According to HSE12, trigonal mercuric telluride [P3221, #154] has a calculated widest band gap in the vicinity of the Fermi level of 1.514 eV and a calculated HOMO-LUMO gap of 1.514 eV. In the lab, HgTe (phase not stated) shows a band gap of 0.0 eV (zero-gap material).
At the hybrid DFT (HSE06) level, a Sn atom occupying a Sb lattice site (site 2 of 2) in rhombohedral AsB5P2Sb2 [R3m, #160] (1 in 6) (remark: doubtful) shows a calculated widest band gap in the vicinity of the Fermi level of 0.548 eV, a total spin moment ms of the cell of 0.000 μB and a largest local spin magnetic moment μ_spin of 0.000 μB.
According to PBEsol+D3(BJ), a neutral O vacancy (site 1 of 4) in rhombohedral Cd3MgO6Zn2 [R3, #146] (24-atom cell) has a calculated widest band gap in the vicinity of the Fermi level of 0.711 eV and a calculated HOMO-LUMO gap of 0.711 eV.
At the rVV10 level, a neutral Mn vacancy in Mn2GeI6 [P-31m] (27-atom cell) (remark: not the ground state) shows a calculated widest band gap in the vicinity of the Fermi level of 1.060 eV and a calculated HOMO-LUMO gap of 0.000 eV.
At the DFT (r2SCAN) level, a neutral S-on-Se antisite defect in rhombohedral MgS5SeZn5 [R3m, #160] (48-atom cell) shows a calculated widest band gap in the vicinity of the Fermi level of 2.336 eV and a calculated HOMO-LUMO gap of 2.336 eV.
At the hybrid DFT (HSE06) level, a neutral Te vacancy (site 2 of 2) in hexagonal BaPdTe [P-6m2, #187] (36-atom cell) shows a calculated widest band gap in the vicinity of the Fermi level of 0.282 eV and a calculated HOMO-LUMO gap of 0.282 eV.
At the mBEEF level, a neutral Cs vacancy in monoclinic Ag2CsHfRbSe4 [P2, #3] (36-atom cell) shows a calculated widest band gap in the vicinity of the Fermi level of 2.307 eV and a calculated HOMO-LUMO gap of 0.000 eV.
According to hybrid DFT (HSE06), monoclinic O7PSn2Sr4 [Cm, #8] (close pair) has a calculated widest band gap in the vicinity of the Fermi level of 1.314 eV and a calculated HOMO-LUMO gap of 1.314 eV.
According to r²SCAN-L, a neutral Cu vacancy in Ag2CuVTe4 [P-42m] (32-atom cell) has a calculated widest band gap in the vicinity of the Fermi level of 0.533 eV and a calculated HOMO-LUMO gap of 0.000 eV.
According to optPBE-vdW, a Pb atom occupying a Ge lattice site in γ-magnesium orthogermanate (1 in 8) has a calculated widest band gap in the vicinity of the Fermi level of 2.082 eV and a calculated HOMO-LUMO gap of 2.082 eV. In experiments on Mg2GeO4 (spinel, Fd-3m), the optical gap is 5.1 eV (film, spectroscopic ellipsometry).
According to DFT (r2SCAN), a Cu atom occupying an Al lattice site in chalcopyrite silver aluminium sulfide [I-42d, #122] (1 in 10) has a calculated widest band gap in the vicinity of the Fermi level of 2.243 eV and a calculated HOMO-LUMO gap of 0.000 eV. In the lab, undoped AgAlS2 (chalcopyrite, I-42d) shows a band gap of 3.13 eV.
At the HSE12s level, wurtzite boron phosphide shows a calculated widest band gap in the vicinity of the Fermi level of 1.637 eV and a calculated HOMO-LUMO gap of 1.637 eV. In the lab, BP (F-43m) shows a band gap of 2.0 eV (300 K).
At the r²SCAN+D3(BJ) level, monoclinic Br2FGeRb [P21/m, #11] shows a calculated widest band gap in the vicinity of the Fermi level of 3.902 eV and a calculated HOMO-LUMO gap of 3.902 eV.
According to HISS, a Nb atom occupying a Si lattice site (site 2 of 2) in alpha-silicon nitride (1 in 24) (remark: doubtful: the cell isn't fully relaxed) has a calculated widest band gap in the vicinity of the Fermi level of 2.519 eV, a calculated HOMO-LUMO gap of 2.519 eV, a total spin moment ms of the cell of 1 μB and a largest local spin magnetic moment μ_spin of 0.499 μB. Experiment gives undoped Si3N4 (P31c) an optical gap of 5.6 eV (powder, diffuse reflectance edge).
At the HISS level, BaSrBiSbO6 [R3] shows a calculated widest band gap in the vicinity of the Fermi level of 3.635 eV and a calculated HOMO-LUMO gap of 3.635 eV.
According to hybrid DFT (HSE06), SrCu4Sn [F-43m] has a calculated widest band gap in the vicinity of the Fermi level of 0.417 eV and a calculated HOMO-LUMO gap of 0.417 eV.